DFT results

Mg2CdZnO4 (Pm), +1.6% biaxial strain in the (001) plane, other dimensions held by HSE06@PBE → calculated direct band gap 2.615 eV
Ag2InGaS4 (I-4), at 2 GPa by GGA-PBE → calculated direct band gap 0.671 eV
AlBN2 (P3m1) by GW (G0W0 from PBE) → calculated direct band gap 6.572 eV
Cd5SSe2Te2 (R3m) by HSE06 → calculated direct band gap 0.892 eV
indium oxide (R-3c), at 15 GPa by LDA → calculated direct band gap 1.561 eV; vs lab value: In2O3 (cubic bixbyite, Ia-3) at ambient pressure: band gap 2.7 eV (single crystal, photoemission)
HfSnO4 (Pmma), ε_biax = -4.5% in the (100) plane by PBEsol0 → calculated direct band gap 5.856 eV
zinc-blende aluminum phosphide (F-43m) by GW (G0W0 from PBE) → calculated direct band gap 4.091 eV; vs lab value: smallest direct gap 3.62 eV (zincblende, 298 K)
ZrO2 (Pca21), +1.5% uniaxial strain along [010] by HSE06@PBE → calculated direct band gap 6.036 eV; vs lab value: unstrained ZrO2 (monoclinic, P21/c): smallest direct gap 5.3 eV (electron energy loss spectroscopy)
In3GaS6 (R3), ε_biax = -3% in the (0001) plane by HSEsol → calculated direct band gap 1.548 eV
Al4P3As (P-4m2), +0.75% biaxial strain in the (001) plane by AM05 → calculated direct band gap 1.438 eV
InGa3Se2S2 (P3m1), -2.25% (0001) biaxial strain, out-of-plane dimension fixed by GW (G0W0 from PBE) → calculated direct band gap 2.296 eV
cubic perovskite strontium titanate, uniaxial [001] strain of -1.5%, laterally clamped by B3LYP → calculated direct band gap 3.927 eV; vs lab value: unstrained SrTiO3 (perovskite, Pm-3m): smallest direct gap 3.75 eV (ellipsometry)
spinel magnesium gallate (Fd-3m), -3% (001) biaxial strain, out-of-plane dimension fixed by mBJ → calculated direct band gap 5.922 eV
Ba2Sn (Pnma) by HSE06 → calculated direct band gap 0.356 eV
Hf5S2Se8 (P3m1) by HSE06@PBE → calculated direct band gap 2.121 eV
Ba2TiSnO6 (Pmm2), +1% [001] uniaxial strain by GGA-PBEsol → calculated direct band gap 2.200 eV
In3GaSe4 (P3m1) by PBE0@PBE → calculated direct band gap 1.607 eV
In2Al8P5Sb5 (Cm), +3% [010] uniaxial strain by HSE06@PBE → calculated direct band gap 1.232 eV
Na3Cl2I (P-6m2) by HSE06@PBE → calculated direct band gap 3.513 eV
cubic K2Sn2O3 by WC → calculated direct band gap 1.087 eV
Hf3ZrS8 (P-3m1), using the Hf3TiS8 cell parameters by rVV10 → calculated direct band gap 1.483 eV
cubic lead titanate by SCAN → calculated direct band gap 1.985 eV
3R-copper indium oxide by HSE06 → calculated direct band gap 2.634 eV
Zr2Br3Cl5 (P1), +2% (001) biaxial strain, out-of-plane dimension fixed by HSE06 → calculated direct band gap 4.297 eV
ScN (P63/mmc), +1.12% shear strain between [0001] and [1-100] by GGA-PBEsol → calculated direct band gap 1.024 eV; vs lab value: unstrained ScN (rock-salt, Fm-3m): smallest direct gap 2.1 eV
YGaAlN3 (Imm2) by GGA-PBEsol → calculated direct band gap 1.324 eV
SnGeO4 (Cmmm), -0.75% biaxial strain in the (001) plane by HSE06@PBE → calculated direct band gap 2.849 eV
HfZrSnSe6 (P3m1) by PBE+D3(BJ) → calculated direct band gap 0.903 eV
carbon dioxide (Fd-3m) by GLLB-SC → calculated direct band gap 7.126 eV
YAl5N6 (P3m1), ε_biax = +1.5% in the (11-20) plane by HSE06@PBE → calculated direct band gap 3.920 eV
Mo4SSe5Te2 (P3m1), ordered P3m1 structure with 12% unlike-atom pairs by GGA-PBEsol → calculated direct band gap 1.041 eV
SiGe (R3) by GGA-PBE → calculated direct band gap 0.395 eV